## Ca2Si3O8 (C2/m), lattice parameters set to Ca2Ge3O8 values
PBEsol results
lowest optical phonon frequency at Γ (imaginary shown as negative): -165.4 cm^-1
orientationally averaged electronic relative permittivity ε_r,∞: 3.368
long-wavelength refractive index n_∞ averaged over polarisation directions: 1.835

## β-MoGe2 (I4/mmm), -2.4% uniaxial strain along [100]
PET-MAD-S 1.6 (machine-learned potential) results
mean atomic volume: 14.8 Å3/atom
measured: unstrained MoGe2 (Pnma): volume = 15.65 Å³/atom (diffraction)

## CsKRb2Te2 (P-3m1)
HSE06 results
calculated minimum vertical band gap: 2.433 eV

## MoZr3Nb2N6 (P-6m2), lattice parameters set to HfZr3Nb2N6 values
HSE06 results
electronic DOS in a window of about ±0.4 eV centered on the Fermi energy: 0.373 states/eV per atom

## NaAlI4 (I-4)
DD-r2SCANH results
calculated minimum vertical band gap: 6.371 eV

## tungsten triselenide (Im-3), biaxial ε_∥ = -2%, (001) plane
r2SCAN results
lowest optical phonon frequency at Γ (imaginary shown as negative): 78.00 cm^-1

## Li2AgAuZrS4 (I222)
PET-OMAD-S+D3(BJ) (machine-learned potential) results
mean atomic volume: 19.6 Å3/atom

## KHS (P21/m), -2.4% biaxial strain in the (001) plane
PBEsol results
strain energy E_s: 3.535 meV atom⁻¹
direction-averaged in-plane stress σ_ip (positive for tension): -1.128 GPa

## CsRbAgSb (P21/m)
SevenNet-0+D3(BJ) (machine-learned potential) results
remark: doubtful: it relaxed to a cell whose proportions differ from the given one's by over 8%
formation energy from the elements: -0.38 eV/atom

## Y3PdAg2 (P4/mmm)
MACE-MPA-0 (machine-learned potential) results
mean atomic volume: 23.5 Å3/atom

## Zr4Si2CN (P-3m1), biaxial ε_∥ = -0.75%, (0001) plane
r2SCAN results
lowest optical phonon frequency at Γ (imaginary shown as negative): 86.16 cm^-1

## HfTi2V6Mn3 (Immm)
r2SCAN results
average distance d_avg from Hf to the 14 nearest atoms: 2.816 Å

## Ta2Nb5 (I4/mmm)
optB88-vdW results
mean atomic volume: 18.2 Å3/atom

## Ag2CdSnSTe3 (Cm)
LDA results
formation energy from the elements: -0.19 eV/atom

## cubic spinel MgV2O4
r2SCAN results
remark: not the ground state
a: 8.391 Å
volumetric mass density: 4.277 g/cm³
average nearest-neighbor distance: 1.975 Å
shortest bond length from O to its first coordination sphere: 1.957 Å
maximum first-shell bond length around oxygen: 2.020 Å
measured: a = 8.423 Å (spinel), density = 4.246 g/cm³ (spinel, X-ray density)

## InScN2 (I-42d), lattice parameters set to InGaN2 values
LDA results
calculated minimum vertical band gap: 2.900 eV

## CaYSe2 (P4/mmm)
r2SCAN results
formation energy from the elements: -2.16 eV/atom

## In2GaBAs4 (Pmm2)
PBEsol+D4 results
Hill shear modulus: 36.74 GPa
Hill-averaged Young's modulus: 94.13 GPa
ν_H: 0.281
empirically predicted hardness H_V: 5.548 GPa
longitudinal acoustic velocity (polycrystalline average): 4.598 km s⁻¹
transverse acoustic velocity v_T in polycrystalline form: 2.538 km s⁻¹

## YAu2Sn (I4/mmm)
r2SCAN results
mean atomic volume: 21.4 Å3/atom

## CaLiSn (I4/mmm)
HSE06 results
incompressibility: 34 GPa

## tellurium disulfide (C2)
HSE06+D3(BJ) results
calculated electronic band gap: 1.69 eV

## Y2LaSi6 (P6/mmm), on the lattice of Ca2LaSi6
PBEsol results
remark: doubtful
electronic DOS in a window of about ±0.2 eV centered on the Fermi energy: 0.562 states/eV per atom

## ZrPt2Ag (I4/mmm)
BEEF-vdW results
remark: doubtful: it includes the strain energy of another functional's geometry
formation energy from the elements: -0.70 eV/atom

## Ga3AlP2As2 (Pmm2), under an applied pressure of 0.5 GPa
r2SCAN results
lowest optical phonon frequency at Γ (imaginary shown as negative): 74.22 cm^-1
orientationally averaged electronic relative permittivity ε_r,∞: 9.570
long-wavelength refractive index n_∞ averaged over polarisation directions: 3.094

## calcium telluride (P63/mmc)
HSE06 results
calculated electronic band gap: 2.46 eV
measured: CaTe (Fm-3m): optical gap = 4.1 eV

## KNaHOCl (Pm)
MACE-MPA-0 (machine-learned potential) results
Hill shear modulus: 7.75 GPa
Hill-averaged Young's modulus: 20.65 GPa
highest Γ-point phonon frequency of the simulation cell: 3663 cm^-1
ΔE_mix vs. P21/m K2HOCl and P21/m Na2HOCl: 1.487 meV atom⁻¹
ν_H: 0.332
longitudinal acoustic velocity (polycrystalline average): 3.938 km s⁻¹

## Cd2Sc3InO8 (R-3m)
r2SCAN results
average electron effective mass: 0.34 mₑ

## In2GaNSb2 (P3m1)
r2SCAN results
remark: doubtful: the average over energy may be far from the value at the Fermi level itself, and can even change the other way
electronic DOS in a window of about ±0.2 eV centered on the Fermi energy: 0.178 states/eV per atom

## SrPtO3 (P63mc)
r2SCAN results
lowest optical phonon frequency at Γ (imaginary shown as negative): -133.9 cm^-1

## LaLu3N2Se2F2 (Cm), biaxial ε_∥ = +0.5%, (010) plane
MS-B86bl results
calculated electronic band gap: 1.82 eV

## Al3InS4Se2 (Cm)
vdW-DF3-opt1 results
formation energy from the elements: -0.96 eV/atom

## 3C-SiC (F-43m), +1% biaxial strain in the (110) plane
HSEsol results
calculated electronic band gap: 2.09 eV
measured: unstrained SiC (3C, F-43m): band gap = 2.36 eV (300 K)